rhombohedral TiBiSc2O6 in R32 by SCAN → largest spin moment on one atom 0.417 μB
collapsed tetragonal Ca122, under biaxial strain of -2.4% in the (110) plane by PET-OMat-S (machine-learned potential) → lowest optical phonon at the zone centre (negative if imaginary) 151.3 cm⁻¹
tetragonal HfO2 (hafnium dioxide) in P42/nmc by MACE-MPA-0 (machine-learned potential) → volume 11.3 Å³ per atom [expt.: HfO2 (P21/c): volume 11.53 Å³/atom (diffraction)]
orthorhombic ordered VS1.5Te0.5 in Imm2 by PBE+D3(BJ) → volume 18.1 Å³ per atom
hexagonal MoB2 (molybdenum diboride) in P63/mmc by vdW-DF (remark: doubtful: it includes the strain energy of another functional's geometry) → energy of formation -0.38 eV per atom [expt.: MoB2 (phase not stated): formation enthalpy -23 kcal/mol (298 K)]
SiSn in Fm-3m by revPBE → volume 22.9 Å³ per atom
Ti2N2O in Cmc21 by LDA (remark: doubtful: it includes the strain energy of another functional's geometry) → energy of formation -2.04 eV per atom
monoclinic PdNiGe2 in P21/m, under biaxial strain of -0.5% in the (001) plane by GGA-PBE → longest distance from Ni to its first shell of neighbours 2.948 Å, strain normal to the (001) plane 0.615 %